| Compound | Symmetry | Case | Functional | Remark | Result | experiment |
|---|---|---|---|---|---|---|
| PbSnS2 | R3m | - | DFT-r2SCAN | - | V/N 27.0 Å3/atom | - |
| Ba2LaTaO6 (barium lanthanum tantalum oxide) | C2/m, #12 | at 2.5 GPa | DFT-HSE06 | - | V/N 15.8 Å3/atom | - |
| Ta-Cr compound Ta3Cr | Pm-3n, #223 | - | DFT-r2SCAN | - | near-Fermi-level density of states (DOS, window half-width ≈ 0.2 eV) 0.850 states/eV per atom; spin polarization near EF -22.48 %; highest spin moment of any atom 2.640 Bohr magnetons | - |
| La-Rh-Co compound LaRhCo2 | R-3m, #166 | - | DFT-PBEsol | - | near-Fermi-level density of states (DOS, window half-width ≈ 0.2 eV) 1.187 states/eV per atom; mean Fermi velocity ⟨vF⟩ 2.158 10⁵ m/s; spin polarization near EF -62.35 %; modulus of rigidity (Hill average) 43.30 GPa; polycrystalline Young's modulus (Hill) 115.7 GPa; elastic constant C11 271.1 GPa | - |
| Hf-Zr-Sn compound Hf3ZrSn2 | P-4m2, #115 | - | vdW-DF3-opt1 | - | calculated bandgap 0.00 eV | - |
| BrF3PdRbTl | Pm, #6 | - | GAM | doubtful | me* 1.38 m_0 | - |
| germanium-III | - | - | DFT-r2SCAN | - | V/N 20.9 Å3/atom | volume = 20.45 Å³/atom (diffraction) |
| InGa2Al2P5 (indium gallium aluminum phosphide) | Imm2, #44 | - | DFT-r2SCAN | - | formation energy per atom -0.57 eV/atom | - |
| InAl3SbAs3 | P3m1 | +3% biaxial strain in the (10-10) plane | DFT-HSE06 | - | unit-cell edge length c 14.13 Å; density 4.188 g/cm³; mean distance to the closest neighbouring atom 2.545 Å; min. Al–1NN distance 2.512 Å; distance from aluminum to the furthest atom in its first coordination sphere 2.642 Å; lattice strain perpendicular to the (10-10) planes -1.781 % | - |
| powellite (calcium molybdenum oxide) | - | - | PET-OMAD-S (machine-learned potential) | - | modulus of rigidity (Hill average) 35.21 GPa; polycrystalline Young's modulus (Hill) 92.27 GPa; elastic constant C11 140.8 GPa; elastic constant C12 66.29 GPa; elastic constant C13 49.07 GPa; elastic constant C33 124.1 GPa | shear modulus = 39.9 GPa (powellite, single crystal, 298 K, isotropic average), Young's modulus = 103 GPa, C11 = 144.7 GPa (tetragonal, single crystal, 298 K), C12 = 66 GPa (tetragonal 4/m, single crystal), C13 = 44.6 GPa (single crystal), C33 = 126 GPa (single crystal, 293 K) |
| Au2Ga2S3Se | Cm, #8 | - | DFT-HSE06 | doubtful: it includes the strain energy of another functional's geometry | E_mix (ref. AuGaSe2 and AuGaS2, both I-42m) 1.507 meV per atom | - |
| LaNiCu2 | R3m | - | TASK | - | near-Fermi-level density of states (DOS, window half-width ≈ 0.2 eV) 0.469 states/eV per atom; mean Fermi velocity ⟨vF⟩ 4.155 10⁵ m/s | - |
| AgRhSe2 | R3m | - | DFT-HSE06 | - | calculated min. direct gap 1.128 eV | - |
| rock-salt hafnium(III) nitride | - | - | DFT (LDA) | - | V/N 11.1 Å3/atom | volume = 11.53 Å³/atom (diffraction) |
| wurtzite zinc monoselenide | - | - | DFT-r2SCAN | - | lattice constant a 3.999 Å; unit-cell edge length c 6.569 Å; density 5.269 g/cm³; mean distance to the closest neighbouring atom 2.453 Å; average distance d_avg from Se to the 4 nearest atoms 2.454 Å | a = 3.996 Å (wurtzite, 298 K, metastable phase), density = 5.26 g/cm³ (wurtzite, 300 K) |
| Al2Au2SSe3 | C2, #5 | - | PET-OMAD-S (machine-learned potential) | - | modulus of rigidity (Hill average) 17.13 GPa; polycrystalline Young's modulus (Hill) 44.78 GPa; Poisson's ratio νH in the Hill approximation 0.307; longitudinal wave speed cL in a polycrystal 3.039 km/s; S-wave velocity of the polycrystalline material 1.603 km/s; Debye temperature (elastic) 189.5 K | - |